HgIn2Se4 (I-4): calculated and measured properties

### Band gap
| source | value | notes |
|---|---|---|
| HSE06 | 1.45 eV | calculated |
| GW (G0W0 from r2SCAN) | 1.64 eV | calculated |
| vdW-DF3-opt2 | 0.41 eV | calculated |
| HSE06 with spin-orbit coupling | 1.30 eV | calculated |
| r²SCAN | 1.04 eV | calculated |
| r2SCAN+D3 | 1.05 eV | calculated |
| PBE | 0.63 eV | calculated |
| optB86b-vdW | 0.47 eV | calculated |
| PBE0@PBE | 1.94 eV | calculated |
| an optimally tuned hybrid with spin-orbit coupling, on the r2SCAN+rVV10 structure | 1.53 eV | calculated |
| GW (G0W0 from PBE) | 1.22 eV | calculated |
| AM05 | 0.65 eV | calculated |
| PBE0 | 2.09 eV | calculated |
| SCAN | 0.90 eV | calculated |
| lab | 1.45 eV | - |

### Volume
| source | value | notes |
|---|---|---|
| PBEsol+D3 | 27.28 Å³/atom | calculated |
| revPBE | 32.01 Å³/atom | calculated |
| PET-OMAD-S (machine-learned potential) | 28.23 Å³/atom | calculated |
| PBEsol | 28.18 Å³/atom | calculated |
| PBE0 | 29.47 Å³/atom | calculated |
| r²SCAN | 29.42 Å³/atom | calculated |
| HSE06 | 29.64 Å³/atom | calculated |
| PBE | 30.48 Å³/atom | calculated |
| vdW-DF2 | 32.78 Å³/atom | calculated |
| SevenNet-0+D3(BJ) (machine-learned potential) | 28.43 Å³/atom | calculated |
| AM05 | 29.11 Å³/atom | calculated |
| LDA | 26.95 Å³/atom | calculated |
| r2SCAN0 | 29.06 Å³/atom | calculated |
| the RPA on the volume (on PBEsol's orbitals) | 28.28 Å³/atom | calculated |
| lab | 28.00 Å³/atom | diffraction |

### Density
| source | value | notes |
|---|---|---|
| PBE | 5.795 g/cm³ | calculated |
| r²SCAN | 6.02 g/cm³ | calculated |
| HSE06 | 5.97 g/cm³ | calculated |
| HSE06+D3 | 6.44 g/cm³ | calculated |
| r2SCAN+rVV10 | 6.2 g/cm³ | calculated |
| PBEsol | 6.264 g/cm³ | calculated |
| lab | 6.3 g/cm³ | defect chalcopyrite |
| lab | 6.2 g/cm³ | - |
| lab | 6.26 g/cm³ | defect chalcopyrite, 298 K |